PBEsol+DMFT gives FeCuSrB$_2$ in I$\bar{4}$m2, #119 a calculated band gap of 0.00 eV.

r²SCAN gives Mo5W4 in P-3m1 a volume of 15.8 Å³ per atom.

OFR2 predicts that AlRu in P4/mmm, #123 has a reflectance at 589 nm of 26.91 %, a refractive index at 589 nm of 1.490, an extinction coefficient at 589 nm of 1.398, a refractive index at 193 nm of 2.769 and an extinction coefficient at 193 nm of 0.997.

HSE predicts that InCd$_3$Rh$_2$ in Fmmm, #69 has a density of states within about 0.4 eV of the Fermi level of 0.303 states/eV per atom, a shear modulus (Hill average) of 48.80 GPa, a Young's modulus (Hill average) of 125.7 GPa, a highest zone-centre vibration of the computed cell of 231.6 cm⁻¹, an energy of mixing from RhIn2 and RhCd2 in the I4/mcm structure of -46.80 meV/atom and a Poisson's ratio (Hill average) of 0.288.

GGA-PBEsol predicts that ZrRhPdAu in Pmmm has a bulk modulus of 206 GPa.

PET-OMAD-S (machine-learned potential) gives SnPd$_5$Y in P4/mmm, #123 a volume of 17.6 Å³ per atom.

In experiments on Te (P3221) at ambient pressure, the band gap is 0.33 eV. DFT-LDA predicts that Te in R$\bar{3}$, #148 (at p = 1 GPa) has a calculated band gap of 0.00 eV.

GGA-PBEsol gives RhLa$_2$Se in P4/mmm, #123 an elastic constant C13 of 47.68 GPa, an elastic constant C33 of 134.0 GPa, an elastic constant C44 of 24.94 GPa, a Poisson's ratio (Hill average) of 0.338, a longitudinal speed of sound in a polycrystal of 3.891 km/s and a transverse speed of sound in a polycrystal of 1.927 km/s.

r2SCAN50 predicts that In$_2$BaTe$_4$ in P4/nbm, #125 has a calculated smallest direct gap of 3.681 eV.

DFT-LDA predicts that Fe$_7$ZnN$_2$ in I4/mmm, #139 has a net magnetic moment of 1.61 μB per atom.

HSE predicts that CrY$_2$N in R$\bar{3}$m, #166 (ε$_{biax}$ = +1.5% in the (0001) plane) has a volume of 21.3 Å³ per atom.

GGA-PBEsol predicts that PdKCsICl$_3$ in Pm, #6 (remark: doubtful) has a static dielectric constant of 5.7.

MACE-MPA-0 (machine-learned potential) predicts that Ag$_2$Cu$_3$Ir in P$\bar{3}$m1, #164 has a bulk modulus of 131 GPa.

When CuInS2 (P-4m2) is measured, a = 3.932, c = 5.498 Å (single crystal, single-crystal X-ray diffraction). When CuInS2 (chalcopyrite, I-42d) is measured, the density is 4.71 g/cm³. HSE gives CuAu-ordered CuInS2 in P-4m2 a lattice constant a of 3.949 Å, a lattice constant c of 5.523 Å, a density of 4.676 g/cm³, a mean distance to the nearest neighbour of 2.377 Å, a shortest distance from Cu to its first shell of neighbours of 2.343 Å and a longest distance from Cu to its first shell of neighbours of 2.343 Å.

r²SCAN gives Hf$_2$N in R$\bar{3}$m, #166 an elastic constant C44 of 5.07 GPa.

PBEsol+DMFT predicts that Ni$_5$MnPtFe in P4/mmm, #123 has a largest lasting moment of a d shell in the paramagnet of 3.600 μB and a largest instantaneous moment of a d shell of 3.755 μB.